Calculated properties

Compound; Symmetry; Case; Theory; Remark; Result; observed
HfMnAu4; C2/m; +3% shear strain between [010] and [100]; r2SCAN meta-GGA; -; lowest optical phonon frequency at Γ (imaginary shown as negative) 64.99 cm^-1; -
GeSi₂C₂Sn; I4̄m2; -; PET-OMat-S (machine-learned potential); -; bulk modulus B_0 113 GPa; -
ReO3-type CaHfF₆; -; -; r2SCAN meta-GGA; -; "length of lattice vector a 8.506 angstrom; mass per unit volume 3.589 g/cm3; mean nearest-neighbour distance 2.033 angstrom"; a = 8.462 Å (ordered ReO3 type, cubic, 298 K)
Hg₄SSeTe₂; I4̄2m; -2.4% uniaxial strain along [110]; Stillinger-Weber (force field); -; "E_strain 2.172 meV per atom; uniaxial stress (+ tensile, − compressive) -0.904 GPa"; -
zinc blende CdS; F4̄3m; -; HSE06 hybrid DFT; -; calculated minimum direct band gap 2.061 eV; band gap = 2.5 eV (β, zincblende)
TiIrCoAl; F4̄3m; -; HSE06 hybrid DFT; without LO-TO splitting; maximum zone-center phonon frequency (no LO-TO splitting) 325 cm^-1; -
SrEuAu₂P₂; Imm2; on the lattice of SrCaAu2P2; GGA-PBEsol; -; net magnetization 1.17 μ_B/atom; -
SrMnRuP2; I-4m2; -; PBEsol+DMFT; not the ground state; "maximum PM-phase persistent d-shell moment 1.091 μ_B; max. d-shell μ_inst 2.184 μ_B; ratio of the quasiparticle effective mass to the band mass 1.925"; -
Ti₆HfNb₂In₃; Cmmm; -; GGA-PBEsol; -; "polycrystalline longitudinal elastic wave velocity v_l 4.757 km/s; polycrystalline transverse sound velocity 2.370 km/s; Debye temperature from elastic constants 301.6 K"; -
Hf₄Al₂CN; P3̄m1; -; PET-MAD-S 1.6 (machine-learned potential); without LO-TO splitting; maximum zone-center phonon frequency (no LO-TO splitting) 610 cm^-1; -
MgPdCuGe; F4̄3m; -; SCAN; -; "N(E) within ~0.2 eV of E_F 0.268 states/eV per atom; mean magnitude of the group velocity on the Fermi surface 9.611 10⁵ m/s"; -
zinc blende Sn₀.₅Ge₀.₅; -; +1.5% biaxial strain in the (001) plane; DFT-LDA; -; volume 28.2 Å3/atom; -
Ti₄Ta₄Se₃S; I4mm; -; HSE06+D3(BJ); -; formation energy -0.96 eV per atom; -
FeAl; Pm3̄m; -; HSE06 hybrid DFT; -; "N(E) within ~0.2 eV of E_F 0.789 states/eV per atom; DOS spin polarization near E_F -82.33 %; highest spin moment of any atom 0.915 μ_B"; ordered moment = 0 μB (for Fe)
LaOsH₆; R3̄m; on the lattice of ThOsH6; r2SCAN meta-GGA; -; "mean nearest-neighbour distance 1.790 angstrom; average of the 12 shortest interatomic distances from the La site 2.515 angstrom"; -
In2Al2PSb3; R3m; -1% biaxial strain in the (0001) plane; r2SCAN meta-GGA; -; volume 29.4 Å3/atom; -